| formula | space group | case | theory | remark | result | expt. |
|---|---|---|---|---|---|---|
| hafnium zirconium oxide Hf5ZrO3 | R3, rhombohedral | - | HSE06 | - | V/N 15.4 A^3/atom | - |
| Ni2AuZn | P4/mmm | - | r2SCAN | - | heat of formation -0.09 eV per atom | - |
| CaNbB4 | P6/mmm | - | r2SCAN | - | elastic stiffness c33 374.2 GPa; elastic stiffness c44 166.8 GPa; Hill-averaged Poisson ratio 0.129; polycrystalline longitudinal sound velocity 9.796 km/s; transverse sound velocity vt of the polycrystalline aggregate 6.393 km/s; θD from the mean sound velocity 953.8 K | - |
| C4H12F4O2S2Ge2 | P-1, triclinic | external pressure of 4.5 GPa | HSE06 | - | calculated energy gap 5.38 eV | - |
| monoclinic Ba2BiTaO6 | - | - | HSE06@PBE | - | calculated energy gap 3.54 eV | Ba2BiTaO6 (R-3): band gap 3.2 eV (film, 40 nm, optical absorption) |
| niobium rhodium indium antimonide Nb2Rh2InSb | I-42d, tetragonal | - | PET-OMAD-S (machine-learned potential) | - | B0 154 GPa | - |
| TiFe5Co3 intermetallic | Imm2, orthorhombic | - | EAM (force field) | - | B0 174 GPa | - |
| Pd8Ni3Pt | P1 | -1.6% uniaxial strain along [100] | r2SCAN | - | V/N 14.1 A^3/atom | - |
| cobalt nickel silicide CoNiSi2 | Pmn21, orthorhombic | - | r2SCAN | - | electronic density of states near the Fermi level (within about 0.4 eV) 0.383 states/eV per atom | - |
| Co2TaAl intermetallic | P4/mmm, tetragonal | - | rSCAN | - | heat of formation -0.31 eV per atom | - |
| sodium titanium fluoride Na2TiF6 | P-31m, trigonal | lattice fixed to that of Na2ZrF6 | HSE06+BSE | - | lowest direct exciton binding energy 4.004 eV; E_opt (first bright exciton) 4.167 eV; real part of the complex refractive index at 589 nm with excitonic effects 1.578 | unstrained Na2TiF6 (P321): refractive index 1.412 (at 589 nm, least principal value) |
| BiSF | P4/nmm, tetragonal | - | MS-B86bl | - | V/N 18.2 A^3/atom | - |
| C3BrN | P21/m, monoclinic | external pressure of 3 GPa | GLLB-SC | - | effective mass of electrons 0.95 m_e | - |
| barium silver manganese sulfide BaAg2MnS4 | I222, orthorhombic | - | optB88-vdW | - | magnetic moment 0.39 μB/atom | - |
| ZrPd2Cu | I4/mmm | -3% biaxial strain in the (110) plane | PBEsol | - | calculated energy gap 0.00 eV | - |
| ordered AlP0.4As0.4Sb0.2 | R3m, rhombohedral | - | PET-OMAD-S (machine-learned potential) | - | shear modulus (VRH average) 33.83 GPa; aggregate Young's modulus Y (VRH) 87.11 GPa; elastic stiffness c11 117.4 GPa; elastic stiffness c12 47.51 GPa; elastic stiffness c13 37.93 GPa; elastic stiffness c33 133.6 GPa | - |
| ZrTiPd2Si2 | P-4m2 | - | r2SCAN | - | direction-averaged hole mass mh (harmonic mean) 0.692 m_e; shear modulus (VRH average) 63.05 GPa; aggregate Young's modulus Y (VRH) 166.3 GPa; elastic stiffness c11 251.9 GPa; elastic stiffness c12 82.78 GPa | - |
| ordered Cs0.5Rb0.5MgBi | P4mm, tetragonal | - | r2SCAN | - | V/N 37.5 A^3/atom | - |
| Ge8SiC7 | P3m1 | +1.6% biaxial strain in the (0001) plane, other dimensions held | r2SCAN | - | electronic density of states near the Fermi level (within about 0.4 eV) 0.223 states/eV per atom | - |
| BaLa2Fe intermetallic | R-3m, rhombohedral | - | r2SCAN | without LO-TO splitting | highest Γ-point phonon frequency 114 cm⁻¹ | - |
| MnFeZn4 intermetallic | Immm, orthorhombic | [100]–[001] shear strain: +1.12% | PET-OMat-S (machine-learned potential) | - | energy relative to the unstrained structure 0.261 meV per atom; stress in shear 0.536 GPa | - |
| Hf3Sn | Pm-3n | - | HSE06 | - | heat of formation -0.23 eV per atom | - |
| Ag2CdSiSe2Te2 | Cm, monoclinic | - | PBEsol | - | heat of formation -0.21 eV per atom | - |
| Ta2MoAl8Ni | P3m1 | - | PET-OMat-S (machine-learned potential) | - | elastic stiffness c44 57.54 GPa; Hill-averaged Poisson ratio 0.269; polycrystalline longitudinal sound velocity 5.886 km/s; transverse sound velocity vt of the polycrystalline aggregate 3.309 km/s; θD from the mean sound velocity 442.9 K | - |
| Ga7N5P2 | I-4m2, tetragonal | [001] axis strained uniaxially by +1% | r2SCAN | - | electronic density of states near the Fermi level (within about 0.4 eV) 0.063 states/eV per atom; energy relative to the unstrained structure 0.520 meV per atom; axial stress under uniaxial loading (tensile positive) 1.323 GPa | - |
| lutetium silver sulfide LuAgS2 | I41md, tetragonal | external pressure of 3 GPa | HSE06 | - | calculated energy gap 1.92 eV | - |
| FeNiAl2 intermetallic | P4/mmm, tetragonal | - | MACE-MPA-0 (machine-learned potential) | - | heat of formation -0.52 eV per atom | AlFe0.5Ni0.5 (alloy, Pm-3m): formation enthalpy -89 kJ/mol (high-temperature direct synthesis calorimetry) |
| lanthanum lead iodide La2PbI2 | R-3m, rhombohedral | +1% biaxial (001) strain at constant perpendicular cell length | rev-vdW-DF2 | - | optical absorption threshold at 10 per micron 0.593 eV; reflectance at 589 nm 27.71 %; RI at 589 nm 2.412; extinction coefficient at 589 nm 1.306; RI at 193 nm 1.047; extinction coefficient at 193 nm 1.749 | - |
| C6Cl4O2 | P21/c | +0.75% biaxial strain in the (001) plane | GAM | - | direction-averaged hole mass mh (harmonic mean) 2.948 m_e | - |
| ordered Zr0.5Ti0.5O2 | Pmmm, orthorhombic | [010] axis strained uniaxially by +2.4% | r2SCAN | - | a-axis length 3.101 angstrom; b-axis lattice constant 6.849 angstrom; unit-cell edge length c 6.743 angstrom; density ρ 4.709 g/cc; mean nearest-neighbor separation 2.020 angstrom; shortest bond length from O to its first coordination sphere 1.999 angstrom | unstrained Zr0.5Ti0.5O2 (orthorhombic, Pbcn): density 5.15 g/cm³ (theoretical density from unit cell) |
| Zr3TiSe8 | Cmmm | +3% uniaxial strain along [010] | HSE06 | - | calculated energy gap 0.55 eV | - |
| Ag2ScAsSe4 | Imma, orthorhombic | - | LDA | doubtful: it includes the strain energy of another functional's geometry | heat of formation -0.53 eV per atom | - |